Computed values

r2SCAN predicts that KFe8Sc15S32 in R-3m, #166 has a volume of 20.9 Å³/atom. r2SCAN predicts that RbHf4N5 in P-6m2 has a volume of 13.4 Å³/atom. r²SCAN+rVV10 predicts that Hf2Si3Te in Cmcm, #63 has a volume of 19.1 Å³/atom. HSEsol gives BaCN2 in R-3m, #166 a volume of 19.9 Å³/atom. r2SCAN predicts that KSr15MgAl7Nb8O48 in R3m, #160 has a volume of 11.9 Å³/atom. r²SCAN+rVV10 gives TiS in P4/nmm, #129 a volume of 15.4 Å³/atom. Experimentally, TiS (R-3m) has a volume of 14.86 Å³/atom (diffraction). r²SCAN+rVV10 gives Zn2Al4Cr3Te12 in C2/m, #12 a volume of 29.4 Å³/atom. r²SCAN+rVV10 predicts that NaAlTe2 in R3, #146 has a volume of 37.5 Å³/atom.